body-centered cubic niobium by PBE → density 8.525 g/cm3, average nearest-neighbor distance 2.865 Å, lattice constant a 3.308 Å, average nearest-neighbor distance at the 8-coordinate Nb site 2.865 Å [observed: density = 8.58 g/cm³ (bcc), a = 3.3 Å (293 K, X-ray diffraction)]
NbV6Ru6B8 in #175 by PBE → lattice constant a 9.243 Å, cell length c 3.003 Å
InAlSb2 in #115 by SCAN (remark: without LO-TO splitting) → highest phonon wavenumber at q = 0 (without LO–TO splitting) 310 cm-1
Ti3Ta3C4N2 in P4mm, +3.6% shear strain between [110] and [001] by r2SCAN → D(E) averaged from about 0.4 eV below to about 0.4 eV above EF 0.343 states/eV per atom
Sn2SSe3 in #164, biaxial ε∥ = -3%, (0001) plane by PBE+D3(BJ) (remark: doubtful: the gap is so narrow that the bands may be inverted) → effective mass of electrons 0.32 m0
epsilon-indium monoselenide in #187, under biaxial strain of -2.4% in the (0001) plane, other dimensions fixed by PBE+D3(BJ) (remark: without LO-TO splitting) → highest phonon wavenumber at q = 0 (without LO–TO splitting) 233 cm-1 [observed: unstrained InSe (P-6m2): highest zone-centre phonon = 226 cm⁻¹ (Raman scattering)]
MoVSi in F-43m by PBEsol (remark: without LO-TO splitting) → highest phonon wavenumber at q = 0 (without LO–TO splitting) 286 cm-1
Hg2STe in #123 by PBEsol → heat of formation -0.01 eV per atom
TaRe2Mo2P5 in Amm2 by PBE → longest Ta–neighbour distance in the first coordination sphere 2.499 Å
β-indium(III) selenide by PBE+D3(BJ) (remark: without LO-TO splitting) → highest phonon wavenumber at q = 0 (without LO–TO splitting) 195 cm-1 [observed: In2Se3 (3-layer polytype, R3m): highest zone-centre phonon = 250 cm⁻¹ (295 K, micro-Raman)]
Hf4S6TeSe in #6 by PBE+D3(BJ) → cell volume per atom 23.5 Å³/atom
Bi2FeAlO6 in R3, +2% biaxial strain in the (0001) plane by vdW-DF-cx (remark: not the ground state) → computed band gap 0.77 eV